L12 In₃Y was studied in r²SCAN, where its DOS within ~0.2 eV of EF equals 0.454 states/eV per atom.
Within LDA, PtPdTe₂Se₂ (P2/m) is found to have a DOS within ~0.2 eV of EF of 0.415 states/eV per atom.
NbOS (Cmmm) was studied in PBE, where its DOS within ~0.2 eV of EF equals 0.537 states/eV per atom.
2H-NbSe2 (P63/mmc) (-1% biaxial strain in the (0001) plane) was studied in r2SCAN+D3(BJ), where its DOS within ~0.2 eV of EF equals 0.851 states/eV per atom, its energy relative to the unstrained structure equals 2.902 meV per atom and its mean in-plane stress σ∥ (positive = tensile) equals -2.065 GPa.
NaCl-type lutetium monosulfide was studied in PBE+D3, where its DOS within ~0.2 eV of EF equals 0.409 states/eV per atom, its Fermi velocity averaged over the Fermi surface equals 9.488 10⁵ m/s, its G_Hill equals 47.18 GPa, its Young's modulus (Voigt–Reuss–Hill average) equals 123.6 GPa, its elastic constant C11 equals 279.6 GPa and its elastic constant C12 equals 22.98 GPa.
MoLi₅NAs₂ (P4/mmm) was studied in PBEsol, where its DOS within ~0.2 eV of EF equals 0.373 states/eV per atom.
Fe₂OSe (P4/mmm) was studied in PBE+D2 (remark: not the ground state), where its DOS within ~0.2 eV of EF equals 0.982 states/eV per atom, its Fermi velocity averaged over the Fermi surface equals 2.942 10⁵ m/s, its DOS spin polarization near EF equals -44.43 % and its maximum site-projected spin moment equals 2.711 μB.
WTi (Cmmm) (+3.6% [001] uniaxial strain) was studied in PBE, where its DOS within ~0.2 eV of EF equals 1.492 states/eV per atom, its Fermi velocity averaged over the Fermi surface equals 3.774 10⁵ m/s, its energy relative to the unstrained structure equals 12.04 meV per atom and its uniaxial stress (+ tensile, − compressive) equals 6.926 GPa.
A two-dimensional (2D) nanosheet of ordered Ta₀.₅Nb₀.₅TeSe was studied in PBEsol, where its DOS within ~0.2 eV of EF equals 0.915 states/eV per atom.
Within PBEsol+U, iron vanadate (FeVO₄) (Cmmm) is found to have a DOS within ~0.2 eV of EF of 0.088 states/eV per atom, a DOS spin polarization near EF of 68.24 % and a maximum site-projected spin moment of 4.096 μB. When FeVO4 (P-1) is measured, the ordered moment is 4.51 μB (for Fe, the largest of three sites, along the ellipse's major axis, at 2 K, by neutron diffraction).
TaTiSi₂ (P6̄m2) (-2.4% (010) biaxial strain) was studied in PBEsol, where its DOS within ~0.2 eV of EF equals 0.520 states/eV per atom and its Fermi velocity averaged over the Fermi surface equals 5.424 10⁵ m/s.
ReMoS₄ (P6̄m2) was studied in rev-vdW-DF2, where its DOS within ~0.2 eV of EF equals 0.569 states/eV per atom, its DOS spin polarization near EF equals 11.70 % and its maximum site-projected spin moment equals 0.315 μB.
Within LDA, ordered Ta₀.₅Nb₀.₅S₂ (P6̄m2) (+0.8% (0001) biaxial strain) is found to have a DOS within ~0.2 eV of EF of 0.878 states/eV per atom.
CdPdSi (Fmmm) (P = 1.5 GPa) was studied in PBE, where its DOS within ~0.2 eV of EF equals 0.330 states/eV per atom.
Bi2Te3-type indium(III) telluride (R3̄m) was studied in LDA, where its DOS within ~0.2 eV of EF equals 0.290 states/eV per atom.
Within PBE, TaMo6 (Fmmm) (+2% uniaxial strain along [010]) is found to have a DOS within ~0.2 eV of EF of 0.551 states/eV per atom and a uniaxial stress (+ tensile, − compressive) of 5.322 GPa.
Within AM05, PdNi (R3̄m) (P = 3 GPa) is found to have a DOS within ~0.2 eV of EF of 1.608 states/eV per atom, a Fermi velocity averaged over the Fermi surface of 2.914 10⁵ m/s, a DOS spin polarization near EF of -76.23 % and a maximum site-projected spin moment of 0.805 μB.
CuNi₂Mo (Fm3̄m) was studied in LDA, where its DOS within ~0.2 eV of EF equals 1.057 states/eV per atom and its Fermi velocity averaged over the Fermi surface equals 2.010 10⁵ m/s.
Within PBEsol, NiAgW₂ (Pmmm) is found to have a DOS within ~0.2 eV of EF of 1.023 states/eV per atom and a Fermi velocity averaged over the Fermi surface of 3.734 10⁵ m/s.
Within PBE, ordered Cd₀.₂₅Zn₀.₇₅ (Pmm2) (-0.8% [010] uniaxial strain) is found to have a DOS within ~0.2 eV of EF of 0.267 states/eV per atom, a Fermi velocity averaged over the Fermi surface of 11.03 10⁵ m/s, an energy relative to the unstrained structure of 0.270 meV per atom and a uniaxial stress (+ tensile, − compressive) of -0.711 GPa.
PbSn₂Si (Pmm2) (+1.5% [010] uniaxial strain) was studied in PBE+D3, where its DOS within ~0.2 eV of EF equals 0.093 states/eV per atom.
ordered Ta₀.₂₅Nb₀.₇₅As₀.₅P₀.₅ (Cm) (biaxially strained by +2% in the (001) plane, cell otherwise fixed) was studied in revPBE (remark: doubtful), where its DOS within ~0.2 eV of EF equals 0.178 states/eV per atom.
Ta₂VTi₂C₅ (R3̄m) was studied in r²SCAN, where its DOS within ~0.2 eV of EF equals 0.323 states/eV per atom.
Al₅Sn₂ (I4/mmm) was studied in PBE, where its DOS within ~0.2 eV of EF equals 0.444 states/eV per atom.
palladium silicide (Pd₂Si) (P6₃/mmc) (P = 6 GPa) was studied in r²SCAN, where its DOS within ~0.2 eV of EF equals 0.417 states/eV per atom.
Within PBEsol, Ga₄As₃N (P4̄3m) (remark: doubtful) is found to have a DOS within ~0.2 eV of EF of 0.090 states/eV per atom.
Within revPBE, MoReSe4 (P-6m2) (at 2 GPa) is found to have a DOS within ~0.2 eV of EF of 0.504 states/eV per atom.
Within PBEsol, Al₂Ni₃Mn (P4/mmm) (-2.25% strain along [100], no Poisson relaxation) is found to have a DOS within ~0.2 eV of EF of 0.547 states/eV per atom, a DOS spin polarization near EF of -19.93 %, a maximum site-projected spin moment of 3.373 μB, an energy relative to the unstrained structure of 4.155 meV per atom and a uniaxial stress (+ tensile, − compressive) of -5.116 GPa.
SnSi₂ (P6/mmm) was studied in PBE, where its DOS within ~0.2 eV of EF equals 0.548 states/eV per atom and its Fermi velocity averaged over the Fermi surface equals 10.99 10⁵ m/s.
Sc₄C₂Ge (R3m) was studied in optB86b-vdW, where its DOS within ~0.2 eV of EF equals 0.499 states/eV per atom.
Within r2SCAN+rVV10, barium iron niobate (Ba₂FeNbO₆) (P4/mmm) (biaxially strained by -3% in the (110) plane, cell otherwise fixed) (remark: not the ground state) is found to have a DOS within ~0.2 eV of EF of 0.141 states/eV per atom, a DOS spin polarization near EF of -39.99 % and a maximum site-projected spin moment of 3.939 μB.
B2 rhodium aluminide (Pm3̄m) was studied in LDA, where its DOS within ~0.2 eV of EF equals 0.273 states/eV per atom, its Fermi velocity averaged over the Fermi surface equals 5.664 10⁵ m/s, its orientationally averaged unscreened plasma frequency equals 4.951 eV and its directionally averaged resistivity–mean free path product equals 16.81 10⁻¹⁶ Ω m².